[MACE-MPA-0 (machine-learned potential)] monoclinic RuPd5 (C2/m, No. 12), +1.6% uniaxial strain along [100]: average volume per atom = 15.2 Å³/atom
[GFN1-xTB (tight binding)] trigonal Al2B6N5P3 (P3m1, No. 156), -2% uniaxial strain along [1-100]: average volume per atom = 9.6 Å³/atom
[LDA] Sr2MoO4 (I4/mmm), on the lattice of Sr2VO4: calculated bandgap = 0.00 eV; vs expt.: unstrained Sr2MoO4 (I4/mmm): band gap 0 eV (a metal, no gap)
[HSE06] Ru2CuAl6 (Immm): average volume per atom = 16.5 Å³/atom
[SevenNet-l3i5 (machine-learned potential)] tetragonal PtCo2PdNi4 (P-4m2, No. 115) (remark: without LO-TO splitting): maximum zone-center phonon frequency (no LO-TO splitting) = 253 cm⁻¹
[LAK] Al4ZrTi2O12 (R-3), +3% uniaxial strain along [11-20]: m_h* (harmonic average over directions) = 1.385 m0
[LDA] Sr2HfSnO6 (Fm-3m), at 10 GPa: calculated bandgap = 4.50 eV
[PBEsol] tetragonal K2HfTaO6 (P4/mmm, No. 123), P4/mmm order with 33% unlike pairs: N(E) within ~0.4 eV of E_F = 0.517 states/eV per atom, total energy with respect to the Fm-3m-ordered phase = 20.45 meV/atom
[HSE06] tetragonal ordered Cs0.5K0.5CaP (P4mm, No. 99): average volume per atom = 33.4 Å³/atom
[r2SCAN] monoclinic Zr2CoNiSi2 (C2/m, No. 12), -0.75% uniaxial strain along [100]: lattice parameter along the a axis = 9.556 Å, length of lattice vector b = 3.612 Å, length of lattice vector c = 5.090 Å, density = 6.735 g cm⁻³, mean NN distance = 2.461 Å, shortest Co nearest-neighbour distance = 2.324 Å
[PET-OMAD-S+D3(BJ) (machine-learned potential)] rhombohedral In3GaAl3N7 (R3m, No. 160): elastic modulus C44 = 57.11 GPa, Voigt-Reuss-Hill Poisson ratio ν_VRH = 0.311, Vickers hardness H_V from an empirical formula = 10.93 GPa, polycrystalline longitudinal sound velocity = 6.834 km/s, polycrystalline shear wave velocity = 3.580 km/s, Debye temperature from elastic constants = 514.2 K
[HSE06] rhombohedral Fe5Co2Pt (R3m, No. 160), +1.5% biaxial strain in the (0001) plane: magnetic moment = 2.49 μB/atom
[SCAN+rVV10] trigonal YTaN2 (P3m1, No. 156), P3m1 order with 38% unlike pairs (remark: doubtful: it includes the strain energy of another functional's geometry): total energy with respect to the P63/mmc-ordered phase = 119.9 meV/atom
[LDA (VWN)] tetragonal W2B (I4/mcm, No. 140): N(E) within ~0.2 eV of E_F = 0.593 states/eV per atom
[DSH] K2UO4 (I4/mmm), +3% biaxial strain in the (100) plane: calculated direct band gap = 6.318 eV
[r2SCAN] rhombohedral Y8Te3 (R-3m, No. 166), at 8 GPa: ΔV/V_0 = -13.21 %